Simulation summary

[DFT (PBE)] N2O3Rb2SSe2 [Pm, No. 6], -0.8% biaxial strain in the (001) plane (remark: doubtful): orientationally averaged effective hole mass (harmonic average) = 2.976 mₑ
[DFT (PBEsol)] Y3AlSi6N8O6 [Cm]: ⟨d⟩ from the Al site to its 9 NNs = 2.433 angstrom
[r2SCAN meta-GGA] Mo2Ta2W [I4mm, No. 107], -1.5% biaxial strain in the (001) plane: DOS within ~0.2 eV of EF = 0.478 states/eV per atom
[DFT (PBE)] Al3AsPSb [P3m1, No. 156], +2% uniaxial strain along [11-20]: atomic volume = 24.9 Å³ per atom
[PBE0@PBE] high tridymite (O2Si), +1.2% biaxial strain in the (0001) plane: computed electronic band gap = 7.87 eV [experiment: unstrained O2Si (P3221): optical gap = 9.65 eV (low-loss EELS onset)]
[optB88-vdW] GeSi3C3Sn [R3m], +0.5% uniaxial strain along [1-100]: DOS within ~0.2 eV of EF = 0.129 states/eV per atom
[HSE06@PBE] Bi2InSbSe6, sheet: computed Eg (direct) = 1.621 eV
[DFT (PBEsol)] SSe3SnTi, atomically thin sheet: vacuum work function = 5.79 eV
[PET-OMat-S (machine-learned potential)] ordered Hf0.2Ti0.8N [I4/m, No. 87], -4.5% biaxial strain in the (100) plane: atomic volume = 9.5 Å³ per atom
[DFT (PBE)] CNa4O6Zr [C2, No. 5], +1.5% biaxial strain in the (010) plane: atomic volume = 14.9 Å³ per atom
[DFT (PBEsol)] AgCoO2 [R-3m], +1.5% uniaxial strain along [0001]: unit-cell parameter a = 2.831 angstrom, unit-cell edge length c = 18.64 angstrom, density ρ = 7.652 g/cm³, average nearest-neighbour interatomic distance = 1.958 angstrom, shortest center-to-vertex distance in the Ag coordination polyhedron = 2.149 angstrom, longest Ag–neighbour distance in the first coordination sphere = 2.149 angstrom [experiment: unstrained AgCoO2 (3-layer polytype, R-3m): a = 2.873, c = 18.336 Å (powder)]
[r2SCAN meta-GGA] InLiO [P4/mmm, No. 123] (remark: without LO-TO splitting): highest optical phonon frequency at Γ = 381 cm^-1
[PBEsol+D3(BJ)] Cu2Sb2Sr [P-3m1, No. 164]: DOS within ~0.2 eV of EF = 0.510 states/eV per atom
[MS2] YTlBr4 [Cmmm], +1.5% uniaxial strain along [001]: computed Eg (direct) = 3.208 eV
[DFT (PBE)] ordered Ti0.5Zr0.5N [P4/mmm, No. 123], at 2 GPa: DOS within ~0.2 eV of EF = 0.421 states/eV per atom, Fermi velocity averaged over the Fermi surface = 7.248 10⁵ m/s
[WC] SiPdGe [P4/nmm]: DOS within ~0.2 eV of EF = 0.467 states/eV per atom
[r2SCAN meta-GGA] LuMg2O6Ta [P4/mmm, No. 123]: formation energy = -2.55 eV/atom
[DFT-LDA] Al2Ge4O11 [P-1, No. 2]: orientationally averaged effective hole mass (harmonic average) = 3.034 mₑ
[GFN1-xTB (tight binding)] ordered InP0.2As0.8 [I-4m2, No. 119], +1.5% biaxial strain in the (001) plane: atomic volume = 28.0 Å³ per atom
[DFT (PBEsol)] CaO6Pb2W [Fm-3m, No. 225]: formation energy = -1.99 eV/atom
[r2SCAN meta-GGA] C2N3Nb2W3 [P-6m2, No. 187], +1% biaxial strain in the (0001) plane: unit-cell parameter a = 2.961 angstrom, unit-cell edge length c = 14.25 angstrom, density ρ = 12.33 g/cm³, average nearest-neighbour interatomic distance = 2.192 angstrom, shortest center-to-vertex distance in the N coordination polyhedron = 2.188 angstrom, longest N–neighbour distance in the first coordination sphere = 2.251 angstrom
[DFT-LDA] ScAlO3 [R3c]: atomic volume = 9.4 Å³ per atom [experiment: ScAlO3 (Pnma): volume = 9.30 Å³/atom (283 K, diffraction)]
[PBE+D3] As2Cl2GeSi [C2, No. 5], +1.5% biaxial strain in the (001) plane: atomic volume = 30.9 Å³ per atom
[WC] Rb3BrI2 [P-3m1]: frequency of the lowest Γ-point optical mode (negative values denote imaginary frequencies) = 39.38 cm^-1